Simulation summary

Q: What does r²SCAN+rVV10 give for ScIn3S6 in R3?
A: The computed Eg is 1.90 eV.

Task: estimate the DFT-r2SCAN result for brownmillerite Ba2In2O5.
Answer: dh 0.55 pC/N, lowest principal piezoelectric d coefficient (E ∥ polar axis) -5.1 pC/N, highest piezoelectric charge constant in shear 10.8 pC/N and maximum thickness-shear electromechanical coupling coefficient k² 3.1 %

Task: estimate the r²SCAN+U result for Bi2NiO6 in P42/mnm (remark: without scattering by spins).
Answer: κL along a at room temperature (BTE, r2SCAN+U) 10.72 W/(m K), lattice thermal conductivity along the b axis at room temperature (BTE, r2SCAN+U) 10.72 W/(m K), r²SCAN+U Boltzmann transport lattice thermal conductivity κ_lat along [001] at room temperature 11.23 W/(m K), phonon thermal conductivity κph in the direction where it is highest, from the Boltzmann equation with r2SCAN+U at room temperature 11.23 W/(m K) and directionally averaged isotopically pure lattice thermal conductivity κ_lat at room temperature from the Boltzmann transport equation with r²SCAN+U 10.93 W/(m K)

Q: What does r²SCAN+U give for LiNi2H3P4O14 in Cc?
A: The ρ is 3.04 g/cm³ and the formation energy ΔEcp relative to the most competing phases is -9 meV atom⁻¹.

Task: estimate the DFT-r2SCAN result for the (221) surface of A15 V3Sb in Pm-3n.
Answer: surface energy per unit area 2.31 J m⁻²

Task: estimate the DFT-r2SCAN result for SrCaYBiO6 in P-1.
Answer: mean atomic volume 14.3 Å³/atom

Q: What does DFT-r2SCAN give for a (0 1 0)-oriented surface of Ti3Mn in Immm (spin polarization neglected)?
A: The vacuum work function is 4.26 eV.

Q: What does DFT-r2SCAN give for Sc4Rh7As6 in Im-3m?
A: The formation enthalpy is -1.04 eV/atom.

Q: What does G0W0@r²SCAN (with r²SCAN's spin-orbit coupling added) give for RhAs2 in P21/c?
A: The computed Eg^dir (G0W0+SOC) is 0.87 eV and the computed difference between the direct and fundamental band gaps (G0W0+SOC) is 0.16 eV.

Q: What does DFT-r2SCAN give for Zn2GeSe4 in I-42m?
A: The lattice thermal conductivity along the most conductive direction at room temperature (BTE, r2SCAN) is 9.22 W/(m K).

Task: estimate the DFT-r2SCAN result for L21 Co2MnSn.
Answer: hyperbolic bandwidth 0.00 eV, metric chroma (C*) 6, CIE 1976 lightness (L*) 74.7, a* (redness/greenness) 0.00, b* -6 and lowest plasma energy Ep over electric-field directions 5.22 eV

Q: What does DFT-r2SCAN give for LiTiSi2O6 in C2/c?
A: The shear elastic modulus is 62 GPa and the elastic modulus is 159 GPa.

Task: estimate the r²SCAN with independent particles and HSE06's gap result for Ruddlesden-Popper Ba2SnO4 in I4/mmm (gap: HSE06, wavelength: 470, thickness: 500).
Answer: spread in the absorption edge across light polarizations 0.01 eV, abs. coeff. (470 nm) 0.00 per μm, photovoltaic efficiency limit for an absorber thickness of 500 nm 0.0 %, ε∞ (IPA) 3.77 and Abbe number (νd) 38.9

Q: What does DFT-r2SCAN give for CaMgF4 in C2/c?
A: The computed Eg is 7.90 eV.

Q: What does DFT-r2SCAN give for a (2 0 1)-oriented surface of pyrite-type SnN2?
A: The surface energy per unit area is 1.89 J m⁻².

Task: estimate the DFT-HSE06 result for Zn3Mn9O16 in P-4m2.
Answer: computed Eg 2.78 eV

Task: estimate the DFT-PBEsol result for a (1 1 0)-oriented surface of YNi2Ga5 in Immm (spin polarization neglected).
Answer: vacuum work function 3.74 eV

Q: What does Boltzmann equation in r²SCAN give for Ca3Sn2O7 in Cmc21?
A: The Wigner coherence term as a fraction of the total lattice thermal conductivity at room temperature (r2SCAN, Boltzmann transport) is 13.46 %, the κph anisotropy ratio (max/min, 300 K, r2SCAN-BTE) is 1.29, the lattice thermal conductivity along the least conductive direction at room temperature (BTE, r2SCAN) is 4.11 W/(m K), the mean relative phonon linewidth at room temperature (BTE, r2SCAN) is 1.99 % and the orientation-averaged phonon thermal conductivity at room temperature from r²SCAN Boltzmann transport calculations is 4.76 W/(m K).

Q: What does r²SCAN with the coupling to phonons give for Na2Sr3Pd in Cmmm?
A: The Sommerfeld coefficient γ (r2SCAN, SOC-corrected where applicable) is 8.60 mJ/(mol K²).

Task: estimate the DFT-HSE06 result for Ag2InGaO4 in P2/m.
Answer: computed Eg (direct) 1.78 eV

Task: estimate the r²SCAN+rVV10 result for CoPt3Bi8 in P2/m.
Answer: shear elastic modulus 37 GPa and elastic modulus 98 GPa

Task: estimate the r²SCAN+rVV10 result for LiHfSe2 in P-3m1.
Answer: bulk elastic modulus 61 GPa

Task: estimate the r²SCAN+rVV10 result for rock-salt YS in Fm-3m.
Answer: plasma frequency along the a axis 6.99 eV, b-axis plasma frequency 6.99 eV, plasma energy along the c direction 6.99 eV and maximum directional plasma frequency ωp,max 6.99 eV

Task: estimate the DFT-r2SCAN result for Al4C2SeS in I-4.
Answer: lattice thermal conductivity along the most conductive direction at room temperature (BTE, r2SCAN) 34.96 W/(m K)

Q: What does HSE06 with spin-orbit coupling where it matters, averaged at 300 K, over all directions give for AgCdInSe3 in Cm?
A: The direction-averaged hole mass from HSE06 is 0.53 m0.

Task: estimate the DFT-r2SCAN result for the (10-11) surface of ZnAlSbTe in R3m (remark: may be polar).
Answer: surface energy per unit area 0.68 J m⁻²

Task: estimate the DFT-HSE06 result for CdZn7O8 in P3m1.
Answer: mean atomic volume 12.4 Å³/atom

Experimentally, CuGaS2 (I-42d) has a thermal conductivity of 9.3 W/(m K) (295 K).
Q: What does Boltzmann equation in r²SCAN give for chalcopyrite CuGaS2 in I-42d?
A: The κph anisotropy ratio (max/min, 300 K, r2SCAN-BTE) is 1.13, the lattice thermal conductivity along the least conductive direction at room temperature (BTE, r2SCAN) is 10.66 W/(m K), the mean fractional phonon linewidth ⟨Γ/ω⟩ at room temperature from r²SCAN is 2.8 % and the orientation-averaged phonon thermal conductivity at room temperature from r²SCAN Boltzmann transport calculations is 11.11 W/(m K).

As measured, IrSi (Pnma) has a density of 13.1 g/cm³.
Task: estimate the DFT-r2SCAN result for IrSi in P213.
Answer: ρ 13.81 g/cm³, formation energy ΔEcp relative to the most competing phases 131 meV atom⁻¹, cohesive energy 6.50 eV/atom and density of states at the Fermi energy 0.07 per eV per atom

Task: estimate the HSE06+D3 result for GaGeTe in R-3m.
Answer: formation enthalpy -0.27 eV/atom

Task: estimate the r²SCAN+rVV10 result for the (210) surface of Na2SiOS2 in Cmc21.
Answer: surface energy per unit area 0.38 J m⁻²

Q: What does DFT-HSE06 give for Zn3SbI3 in Pm (carriers: both)?
A: The me* (HSE06, lightest direction) is 0.20 m0, the effective mass m* of electrons along the axis of largest mass from the HSE06 hybrid functional is 0.27 m0, the density of states effective mass for electrons mde with the HSE06 hybrid functional is 0.22 m0, the assured DOS mass md* for electrons from HSE06 is 0.22 m0, the n-type Fermi surface complexity factor Nv*K* from HSE06 is 0.9 and the assured Nv*K* for electrons (HSE06) is 0.9.